Simulation summary

crystal  symmetry  system  method  remark  result  observed
AsPSnZn  I2_12_12_1, orthorhombic  -  DFT (PBEsol)  doubtful: the gap is so narrow that the bands may be inverted  hole effective mass m_h* harmonically averaged over directions 0.046 m_0  -
GeSi4C5  P3m1  on the lattice of SnSi4C5  PBE+D2  -  calculated smallest direct gap 2.873 eV  -
PtS4Sn  P2/m, monoclinic  +0.5% isotropic strain within the (100) plane  PBE+D3(BJ)  -  lattice parameter a 5.258 Å; lattice constant b 3.650 Å; unit-cell parameter c 6.288 Å; crystal density 6.082 g/cm^3; average distance from each atom to its closest neighbor 2.433 Å; shortest Pt–neighbor distance in the first coordination shell 2.408 Å  -
HfSi4Ti2W  Pm, monoclinic  +1.5% isotropic strain within the (001) plane  DFT-LDA  -  mean density of states in a window of roughly ±0.2 eV centred on E_F 0.582 states/eV per atom  -
GePb3SSe2Te  -  nanosheet, -0.75% uniaxial strain along the shortest lattice vector  DFT (PBE)  doubtful  first-shell Pb bond distance (max.) 3.197 Å  -
tungsten dichloride dioxide  Pmc2_1, orthorhombic  [100] axis strained by -3%, remaining dimensions unchanged  rev-vdW-DF2  doubtful  hole effective mass m_h* harmonically averaged over directions 1.577 m_0  -
α-gallium nitride  -  -  HSE03  -  calculated smallest direct gap 2.985 eV  band gap = 3.39 eV (300 K)
As3Ga4N  P-43m, cubic  -  DFT (PBEsol)  -  mean atomic volume 19.4 Å³ per atom  -
GST124  -  nanosheet, in the SnSb2Te4 lattice  RPBE  -  calculated smallest direct gap 0.797 eV  -
Mo2S3Te  P3m1  -0.5% uniaxial strain along [11-20]  rVV10  -  lattice parameter a 3.305 Å; unit-cell parameter c 12.87 Å; crystal density 5.686 g/cm^3; average distance from each atom to its closest neighbor 2.495 Å; shortest Mo–neighbor distance in the first coordination shell 2.434 Å; first-shell Mo bond distance (max.) 2.743 Å  -
AlInN4Sc2  Pmmm, orthorhombic  +1.5% biaxial (001) strain at constant perpendicular cell length  DFT (PBEsol)  -  electron band mass 0.26 m_0  -
NiWO4  P2/c  -3.6% uniaxial strain along [001], other dimensions held  HSE06 hybrid DFT  -  maximum atom-resolved spin moment 1.713 μB  NiWO4 (P2/c): ordered moment = 2.25 μB (for Ni, by neutron diffraction, on a single crystal)
W4SeTe7  Pm  +3% biaxial strain in the (001) plane  r2SCAN+D3(BJ)  -  first-shell W bond distance (max.) 2.961 Å; relative change in the (001) interplanar spacing -3.615 %  -
In9KNi2  P6/mmm, hexagonal  +2% isotropic strain within the (11-20) plane  PET-OMat-S (machine-learned potential)  -  energy difference ΔE with respect to the unstrained lattice 3.459 meV atom⁻¹; mean in-plane stress σ_∥ (positive = tensile) 1.073 GPa  -
CdMgSSe  R3m, rhombohedral  -  HSE06 hybrid DFT  -  calculated smallest direct gap 2.378 eV  -
Au3Na4  Cmmm, orthorhombic  -0.5% isotropic strain within the (001) plane  DFT (PBEsol)  -  lattice parameter a 4.933 Å; lattice constant b 19.91 Å; unit-cell parameter c 2.841 Å; crystal density 8.127 g/cm^3; average distance from each atom to its closest neighbor 2.841 Å; shortest Au–neighbor distance in the first coordination shell 2.841 Å  -